First-principles data

Ag2ZnSnSTe3 (Cm)
functional: hybrid DFT (HSE06)
remark: doubtful: it includes the strain energy of another functional's geometry
formation energy: -0.34 eV/atom

Pb3SiGe4 (R3m, rhombohedral)
functional: vdW-DF-cx
remark: doubtful: it includes the strain energy of another functional's geometry
formation energy: 0.25 eV/atom

Ti2PtNiCu2Al2 (P-4m2)
functional: DFT-PBEsol
formation energy: -0.61 eV/atom

Mg2CuInS4 (magnesium copper indium sulfide) (I-42m, tetragonal)
functional: DFT (r2SCAN)
formation energy: -1.15 eV/atom

HfSeH2 (R-3m, rhombohedral)
functional: optB88-vdW
formation energy: -0.78 eV/atom

Ba3SSe2 (Immm, orthorhombic)
functional: PBEsol+D3(BJ)
formation energy: -2.31 eV/atom

Zn2Cd3In2S8 (zinc cadmium indium sulfide) (F222, orthorhombic)
functional: r2SCAN+D3(BJ)-ATM
remark: doubtful: it includes the strain energy of another functional's geometry
formation energy: -0.86 eV/atom

NaAcPb2Se4 (sodium actinium lead selenide) (I4/mmm, tetragonal)
functional: r2SCAN+rVV10
formation energy: -1.35 eV/atom

Rh3P3I5Br (P31m, trigonal)
functional: PET-MAD-S 1.6+D3(BJ) (machine-learned potential)
formation energy: -0.53 eV/atom

ScZrIr2 (Cmmm)
functional: DFT-PBEsol
formation energy: -0.90 eV/atom

TiO2 (titanium dioxide) (P3221, trigonal)
functional: DFT-PBEsol
formation energy: -3.04 eV/atom
lab value: TiO2 (phase not stated): formation enthalpy = -3.264 eV/atom (298 K)

Hg2PCl2 (C2/m)
functional: WC
formation energy: -0.53 eV/atom

RbNa2BiBr6 (rubidium sodium bismuth bromide) (R3, rhombohedral)
functional: DFT (r2SCAN)
formation energy: -1.57 eV/atom

SrCaRuH6 (F-43m)
functional: DFT (r2SCAN)
formation energy: -0.70 eV/atom

La2Zr2O7 (lanthanum zirconate) (C2/m, monoclinic)
functional: r2SCAN+rVV10
remark: doubtful: it includes the strain energy of another functional's geometry
formation energy: -3.73 eV/atom
lab value: La2Zr2O7 (Fd-3m): formation enthalpy = -4102 kJ/mol, or -3.865 eV/atom (powder, 298 K, high-temperature oxide melt drop solution calorimetry)

LaHf2Zn3In6 (C2/m)
functional: DFT (r2SCAN)
formation energy: -0.26 eV/atom

SrBe2P2 (strontium beryllium phosphide) (I4/mmm, tetragonal)
functional: SOGGA11
formation energy: -0.91 eV/atom

SnCd3SeTe3 (R3m, rhombohedral)
functional: N12
formation energy: -0.32 eV/atom

Ca-Hf-Pt compound CaHfPt2 (P4/mmm, tetragonal)
functional: hybrid DFT (HSE06)
formation energy: -1.10 eV/atom

Ca-Bi compound CaBi2 (Cmcm, orthorhombic)
functional: DFT (r2SCAN)
formation energy: -0.62 eV/atom

D019 MoCo3
functional: r2SCAN+rVV10
formation energy: 0.10 eV/atom
lab value: formation enthalpy = -0.05493 eV/atom (298 K, solid-electrolyte emf data)

Hf2TaSe3Te3 (P3m1)
functional: TM
remark: doubtful: it includes the strain energy of another functional's geometry
formation energy: -0.91 eV/atom

ordered FrMg0.5Zn0.5I3 (P-3m1, trigonal)
functional: DFT-PBEsol
formation energy: -1.26 eV/atom

ZrWCoSi2 (I-4m2)
functional: r2SCAN+rVV10
formation energy: -0.37 eV/atom